DFT results

We ran r2SCANh on C₂₈H₁₄O₆ in P2₁/c (at 2 GPa) and found that its computed direct gap Eg,dir is 1.039 eV. We ran MS-B86bl on MgCuSTe in P4/mmm and found that its R(589 nm) is 16.09 %, its index of refraction at 589 nm is 1.846, its Im(ñ) at 589 nm is 0.837, its index of refraction at 193 nm is 2.121 and its Im(ñ) at 193 nm is 1.779. In experiments on Co2Si (Pnma), the formation enthalpy is -28 kcal/mol, or -0.405 eV/atom (298 K). When Co₂Si in P6₃/mmc is calculated with PET-OMat-S (machine-learned potential), the ΔHf is -0.37 eV per atom. When Li₂ZnSiS₂Te₂ in C2 is calculated with WC, the computed direct gap Eg,dir is 1.679 eV. We ran DFT (r2SCAN) on TiFe₅ in F4̄3m (remark: doubtful) and found that its bulk modulus B is 157 GPa. We ran DFT-PBEsol on BaSnCl4 in P4/mmm (remark: without LO-TO splitting) and found that its top zone-centre optical mode is 205 cm-1. When Sr2FeZnO6 in Fm-3m is calculated with TM, the mean atomic volume is 11.7 Å^3/atom. When Cd2Zn4STe2Se3 in Cm (-3% biaxial strain in the (001) plane) is calculated with hybrid DFT (HSE06), the computed VBM–CBM gap is 1.77 eV. We ran PET-OMat-S (machine-learned potential) on Ta₄MoSi₃C₈ in P3m1 and found that its mean atomic volume is 12.7 Å^3/atom. When C₈H₆Se₂ in P2₁/c (at 2 GPa) is calculated with B1WC, the computed VBM–CBM gap is 3.19 eV. We ran SevenNet-l3i5 (machine-learned potential) on CsSrBi in P4/nmm (at 3 GPa) and found that its mean atomic volume is 43.0 Å^3/atom. When LaCoIn₆ in P4/mmm is calculated with hybrid DFT (HSE06), the density of states N(E) averaged over approximately EF ± 0.2 eV is 0.323 states/eV per atom, the Voigt–Reuss–Hill shear modulus is 28.21 GPa, the VRH Young's modulus is 74.11 GPa, the C11 is 98.23 GPa, the C12 is 55.83 GPa and the C13 is 48.75 GPa. When Cs₂AgSbCl₆ double perovskite is calculated with DFT-PBEsol, the static relative permittivity is 12.7. Experimentally, CoPt3 (Pm-3m) has a volume of 14.06 Å³/atom (diffraction). When CoPt₃ in Cmmm is calculated with DFT (LDA), the mean atomic volume is 13.8 Å^3/atom. When LuBr₃ in P6₃/m is calculated with SCAN+rVV10, the computed VBM–CBM gap is 3.69 eV. When ordered SnZnSe₀.₅Te₁.₅ in P3m1 is calculated with rev-vdW-DF2, the mean atomic volume is 34.8 Å^3/atom. We ran DFT (r2SCAN) on BaMg₂As₂O₈ in R3̄ and found that its directionally averaged hole effective mass (harmonic mean) is 1.929 mₑ. When Cu₄P₃Te₄ in P1̄ is calculated with M08-SO, the computed VBM–CBM gap is 3.24 eV. We ran DFT-PBEsol on Sc₄Ni in I4/m and found that its density of states N(E) averaged over approximately EF ± 0.2 eV is 1.251 states/eV per atom. When Ca3CrO6 in R3 is calculated with DFT (r2SCAN), the computed direct gap Eg,dir is 1.102 eV. When InGaCrAlO6 in R3 (spins up-up-down) is calculated with SOGGA, the maximum spin magnetic moment on a single atom is 2.768 μB and the energy relative to the ferromagnetically initialized state is -2.522 meV per Cr atom. We ran PET-OMat-S (machine-learned potential) on Ti₃FeTe₆ in R3̄ and found that its Voigt–Reuss–Hill shear modulus is 33.28 GPa, its VRH Young's modulus is 80.52 GPa, its C11 is 82.98 GPa, its C12 is 23.03 GPa, its C13 is 29.69 GPa and its C33 is 85.86 GPa. When LiMnAs in P4/nmm (-0.5% biaxial strain in the (100) plane) is calculated with DFT (LDA), the net magnetization is 0.00 μB per atom. When Fe₄Pt₅Ni in P4/mmm is calculated with PET-OMat-S (machine-learned potential), the ΔHf is -0.21 eV per atom.